Simulation summary

Compound  Symmetry  System  Functional  Remark  Calculated band-gap energy [eV]  observed
LiCuIn2Te4  I-4  -  HSE06  -  1.51  -
Sc2BiFeO6  R3  -  PBEsol  -  0.85  -
AgZnF3  Cmcm  under an applied pressure of 16 GPa  PBE0@PBE  -  4.06  -
Li2ZrSeO6  R-3  lattice fixed to that of Li2ZrTeO6  HSE06@PBE  -  3.65  -
YScN2  P4/mmm  -  HSE06  -  0.96  -
ordered GaTe0.25Se0.25S0.5  P3m1  -  optB88-vdW  doubtful: the gap is so narrow that the bands may be crossed or inverted  0.02  -
YSc4N5  R-3m  -1% uniaxial deformation along [0001]  vdW-DF-cx  -  0.00  -
In2AlAs3  P3m1  -2.4% uniaxial strain along [11-20]  B3LYP  -  1.20  -
La2NiZnSb4  P-4m2  -  r2SCAN  -  0.00  -
LaNbO4 (lanthanum niobate)  P-4m2  lattice fixed to that of LuNbO4  B3LYP  -  2.89  unstrained LaNbO4 (monoclinic fergusonite, C2/c): band gap 4.35 eV (powder, UV-vis diffuse reflectance)
CdI2-type nickel ditelluride  -  (0001)-plane biaxial strain: -2%  LDA  -  0.00  unstrained NiTe2 (P-3m1): band gap 0 eV (a metal, no gap)
SrHfO3 (strontium hafnate)  Imma  (001)-plane biaxial strain: +1.5%  WC  -  3.90  unstrained SrHfO3 (cubic perovskite, Pm-3m): band gap 6.1 eV
GeO (germanium(II) oxide)  P4/nmm  under an applied pressure of 1.5 GPa  GW (G₀W₀@PBE)  -  1.15  -
wurtzite indium(III) phosphide  P6_3mc  +2% uniaxial deformation along [0001], cell otherwise fixed  GW (G₀W₀@PBE)  -  0.92  InP (P63mc): band gap 1.42 eV (nanostructure, 300 K, photoluminescence)
Sr2MgWO6 (strontium magnesium tungstate)  P4/mbm  -  revPBE  -  0.00  Sr2MgWO6 (I4/m): optical gap 3.6 eV (onset of absorption, approximate)
TiWO5  I4mm  -  PBE  -  0.73  -
ordered Ba2Hf0.5Zr0.5NbO6  P4/mmm  -  r2SCAN  -  0.00  -
hexagonal diamond silicon  -  (0001)-plane biaxial strain: -0.75%  HSE06@PBE  -  0.97  unstrained Si (4-layer polytype, P63/mmc): band gap 1.2 eV (optical transmission)
NaNbS2  P6_3/mmc  (10-10)-plane biaxial strain: +1.5%  HSE06@PBE  -  0.92  -
HfWTi2Si4  Pm  ε_biax = +3% in the (001) plane, all other strains zero  PBEsol  -  0.00  -
defect chalcopyrite CdAl2Te4  -  -2% uniaxial deformation along [100]  PBE  -  1.61  -
WMoS2Se2  P-6m2  -3.6% biaxial strain in the (0001) plane, other dimensions held  GFN1-xTB (tight binding)  doubtful: it relaxed to a cell whose proportions differ from the given one's by over 8%  1.14  WMoS2Se2 (alloy, P63/mmc): optical gap 1.74 eV (nanostructure, UV-Vis absorbance)
Pb3Cd3Sb2WO14  P321  on the lattice of Pb3Zn3Sb2WO14  PBE  -  2.11  -
PbGe3O8  Cmmm  -  PBEsol  -  0.00  -
cubic K3Bi  Fm-3m  +2% uniaxial strain along [110]  PBE0  -  1.34  -
zinc-blende GaSb  F-43m  -2% biaxial strain in the (001) plane  PBEsol+SOC  doubtful: the run may have ended in a false, metastable or unconverged electronic or spin state  0.00  unstrained GaSb (zincblende, F-43m): band gap 0.73 eV (300 K)
ordered InP0.25As0.75  P-43m  +0.8% uniaxial deformation along [111]  HSE06  -  0.39  -
epsilon-bismuth trioxide  -  -  HSE03  -  3.04  Bi2O3 (α, monoclinic, P21/c): band gap 2.8 eV
KNaFeF4  I4mm  at 3 GPa  PBE0  -  4.09  -
ordered PbS0.5Se0.5  R-3m  -  HSE06  -  0.72  PbS0.5Se0.5 (alloy, Fm-3m): band gap 0.33 eV (300 K)
γ-cuprous iodide  -  ε_biax = -2.25% in the (111) plane, all other strains zero  PBEsol  -  1.30  unstrained CuI (F-43m): band gap 2.95 eV (298 K)
PdFePt2Ni4  Pmmm  -  PBEsol  -  0.00  -